Calculated properties

Calculations on GaKS₂ in I4̄2d with PBEsol yield a Debye temperature from elastic constants of 222.7 K. With HSE12s, we obtain for GaMnRu₂ in R3̄m ((101̄0)-plane biaxial strain: -0.75%) a calculated band-gap energy of 0.00 eV. Calculations on Al₄CuMn₃ in Pmmm with PBEsol yield a density of states within about 0.2 eV of the Fermi energy of 0.826 states/eV per atom, a spin polarisation of the electronic states near the Fermi level of -49.52 % and a maximum local spin moment of 1.932 Bohr magnetons. With PBEsol, we obtain for Co₇Mn in Fm3̄m (ε_biax = +2% in the (001) plane, all other strains zero) a nearest-neighbor distance averaged over all atoms of 2.473 Å, a minimum first-shell distance around Mn of 2.473 Å and a longest Mn–X distance (X = first-shell neighbor) of 2.497 Å. Calculations on Cu₂Ni₂Zn in R3̄m with PET-OMat-S (machine-learned potential) (remark: without LO-TO splitting) yield a maximum zone-center phonon frequency (no LO-TO splitting) of 276 cm-1. Calculations on CsIn₂KO₂ in Cm with MACE-MPA-0 (machine-learned potential) yield an atomic volume of 27.6 Å³ per atom. With r2SCAN, we obtain for C₇Si₂Ti₂W₃ in R3m (external pressure of 1.5 GPa) an atomic volume of 12.1 Å³ per atom. Calculations on Au₆TiZn in P4/mmm with PBEsol yield an E_form of -0.15 eV per atom. With PET-MAD-S 1.6 (machine-learned potential), we obtain for La3Y3PSb5 in P1 an atomic volume of 31.2 Å³ per atom. With r2SCAN0, we obtain for Sb2S2Se in Immm (remark: doubtful) a calculated minimum direct energy gap of 0.920 eV. Experimentally, Sb2S2Se (alloy, Pnma) has a band gap of 1.42 eV (film, optical transmission). With LDA, we obtain for CsGdS₂ in P6₃/mmc a maximum local spin moment of 6.914 Bohr magnetons. Calculations on Cd₂SiTe₄ in I4̄2m with r2SCAN yield a calculated minimum direct energy gap of 2.037 eV. With MS2, we obtain for Al₄CuRh₃ in Pmmm a density of states within about 0.2 eV of the Fermi energy of 0.401 states/eV per atom. Calculations on BaNaNiF6 in C2 (on the lattice of BaCuNiF6) with HSE06 yield a maximum local spin moment of 0.862 Bohr magnetons. With PBEsol, we obtain for AuIr₃ in I4/mmm (in the unit cell of Ir₃Rh) (remark: doubtful) a mean Fermi velocity ⟨vF⟩ of 4.213 10⁵ m/s. With r2SCAN, we obtain for CoPt2Cu2 in P-3m1 an E_form of -0.08 eV per atom. With OFR2, we obtain for O₈Ti₃W in Immm ((001)-plane biaxial strain: +2.4%) (remark: doubtful: the average over energy may be far from the value at the Fermi level itself, and can even change the other way) a density of states within about 0.4 eV of the Fermi energy of 0.469 states/eV per atom. Calculations on AsBi₂O₈V in I4̄ with r2SCAN0 yield a calculated band-gap energy of 4.60 eV. With r2SCAN, we obtain for CdOZnZr₄ in P1̄ a density of states within about 0.4 eV of the Fermi energy of 0.733 states/eV per atom. With vdW-DF-C09, we obtain for Hg₃Se₃Te₄Zn₄ in R3m (remark: doubtful: it includes the strain energy of another functional's geometry) an E_form of -0.25 eV per atom. With r2SCAN, we obtain for C₄HfTaW₂ in C2/m (in the unit cell of TiW₂TaC₄) a nearest-neighbor distance averaged over all atoms of 2.166 Å and an average of the 6 shortest interatomic distances from the Hf site of 2.221 Å. Calculations on Nb₅Te₂ in I4/mmm ((001)-plane biaxial strain: +2%) with LDA yield a density of states within about 0.2 eV of the Fermi energy of 0.875 states/eV per atom. With MN12-SX, we obtain for C₅H₆IN₃O₂ in P2₁2₁2₁ (external pressure of 1 GPa) a calculated band-gap energy of 2.51 eV. Measurements on C5H6IN3O2 (P212121) at ambient pressure find an optical gap of 2.53 eV (UV-Vis transmission cutoff). Calculations on Al₄CoNi₃ in Pmmm (ε_biax = +2% in the (100) plane, all other strains zero) with LAK yield a density of states within about 0.2 eV of the Fermi energy of 0.452 states/eV per atom. Calculations on FeMn in R3̄m with LDA (VWN) (remark: not the ground state; doubtful) yield a density of states within about 0.2 eV of the Fermi energy of 1.656 states/eV per atom and a mean Fermi velocity ⟨vF⟩ of 3.103 10⁵ m/s. Calculations on F₆HgMo in R3̄m with rev-vdW-DF2 yield a D_calc of 4.677 g cm⁻³, a nearest-neighbor distance averaged over all atoms of 2.030 Å and a shortest interatomic distance involving Mo of 1.859 Å. With PBEsol, we obtain for At₆Rb₂Te in I4/m a calculated minimum direct energy gap of 1.187 eV. Calculations on LuNi₅ in P6/mmm with PET-OMat-S (machine-learned potential) yield an atomic volume of 13.2 Å³ per atom. In experiments on it, the volume is 13.39 Å³/atom (diffraction). With PET-OMat-S (machine-learned potential), we obtain for AlBa₂Co in R3m a lowest ω_opt(Γ) (< 0 if imaginary) of 41.95 cm-1. With LDA, we obtain for monoclinic BaBiO₃ in C2/m ([001] axis strained uniaxially by +4.5%) an atomic volume of 16.6 Å³ per atom. Experimentally, unstrained BaBiO3 (C2/m) has a volume of 16.51 Å³/atom (diffraction). With GFN1-xTB (tight binding), we obtain for Ti4InO3 in P63/mmc (remark: doubtful: it relaxed to a cell whose proportions differ from the given one's by over 8%) an atomic volume of 10.0 Å³ per atom. With PET-OMAD-S (machine-learned potential), we obtain for AgCa₂ in Pnma an atomic volume of 31.9 Å³ per atom.